DFT results

HSE06 predicts that a freestanding sheet of tungsten disulfide in P6_3/mmc, no. 194 (2-layer) has a calculated bandgap of 1.96 eV. As measured, WS2 (monolayer, P63/mmc) has an optical gap of 1.96 eV (monolayer, 300 K, photoluminescence).
B3LYP gives ZrGe2O6 in C222, no. 21 a calculated bandgap of 5.90 eV.